DFT results

Formula	Symmetry	Case	lab value	Functional	Remark	Result
marshite (copper(I) iodide)	-	-	C11 = 45.1 GPa (sphalerite), C12 = 30.7 GPa (sphalerite)	optB88-vdW	-	isotropic shear modulus 13.8 GPa; isotropic Young's modulus 37.3 GPa; isotropic Poisson's ratio 0.350; elastic constant C11 51.6 GPa; elastic constant C12 36.2 GPa; elastic constant C13 36.2 GPa
chalcopyrite CuInS2	I-42d	-	formation enthalpy = -0.5744 eV/atom	r²SCAN0	-	formation energy -0.8 eV/atom
half-Heusler TiCoSb	F-43m	-	-	PBE	-	formation energy -0.7 eV/atom
MnIrSn	F-43m	-	volume = 19.69 Å³/atom (diffraction)	optB88-vdW	-	volume 19 Å³/atom
claudetite I (arsenic trioxide)	-	-	volume = 15.30 Å³/atom (diffraction)	rVV10	-	volume 16 Å³/atom
Th3P4-type La3Te4	-	-	Debye temperature = 205 K (calorimetric, low-temperature heat capacity)	HSEsol	-	Debye temperature 205 K
CuAu-type NbIr	-	-	volume = 15.68 Å³/atom (diffraction)	BEEF-vdW	-	volume 16 Å³/atom
KZn4(BO3)3	P2/c	on the r2SCAN structure	-	G0W0@PBE	-	calculated band gap 5.6 eV
CsTa3O6(SeO3)2	P-3m1	-	a = 5.515, c = 10.571 Å (293 K, diffraction)	revPBE	-	lattice constant a 5.620 Å; lattice constant c 11.337 Å
bismuth oxyselenide	I4/mmm	-	-	HSE06+D3	-	calculated least direct gap 2.33 eV
otavite (cadmium carbonate)	-	-	bulk modulus = 97 GPa	r²SCAN+D4, Reuss's bound, as under hydrostatic pressure	-	bulk modulus 102 GPa
double perovskite Ca2AlTaO6	-	-	-	r²SCANh	-	formation energy -3.4 eV/atom
beryllium bromide	Ibam	-	a = 5.569, b = 10.405, c = 5.543 Å (diffraction, on the paper's own axes)	r²SCAN0	-	lattice constant a 5.807 Å; lattice constant b 10.826 Å; lattice constant c 5.548 Å
kagome Fe3Sn2	R-3m	-	net moment = 1.26 μB/atom (roughly, at 5 K, by magnetometry, on a single crystal)	r²SCAN+D4	-	magnetic moment 1.4 μB/atom
D019 yttrium trialuminide	-	-	a = 6.276, c = 4.582 Å (Ni3Sn type, single crystal, X-ray diffraction)	HSE06	-	lattice constant a 6.260 Å; lattice constant c 4.633 Å
tremolite Ca2Mg5Si8O22(OH)2	-	-	refractive index = 1.616 (tremolite, single crystal, at 589 nm, single listed index), size of the birefringence = 0.027 (tremolite, at 589 nm, mean birefringence)	r²SCAN0	of the electrons alone, at long wavelengths	refractive index 1.58; birefringence 0.0260
double perovskite cesium sodium bismuth chloride	-	-	-	HSE06	-	calculated least direct gap 4.85 eV
γ-CsPbI3	Pnma	-	formation enthalpy = -538.9 kJ/mol, or -1.117 eV/atom (solution calorimetry in DMSO)	PBE+D3	-	formation energy -1.0 eV/atom
Ba3Dy2P4S16	Pbcn	-	-	r²SCANh	-	formation energy -1.4 eV/atom
ZrIr	Pm-3m	-	-	rVV10	-	magnetic moment 0.0 μB/atom
spinel Yb2CdS4	-	on the r2SCAN structure	optical gap = 2.5 eV (spinel, approximate, optical absorption)	HISS	-	calculated band gap 2.6 eV
reedmergnerite (NaSi3BO8)	-	-	bulk modulus = 68.7 GPa (triclinic feldspar, B ordered in T1o, high-pressure powder X-ray diffraction)	r2SCAN	-	bulk modulus 77 GPa
cubic strontium fluoride	-	-	electronic permittivity = 2.07 (fluorite)	B3LYP	-	electronic permittivity 2.08
BiTeI	P3m1	-	BiTeI (P-3m1): band gap = 0.38 eV	AM05	it relaxed far from the starting structure	calculated least direct gap 1.88 eV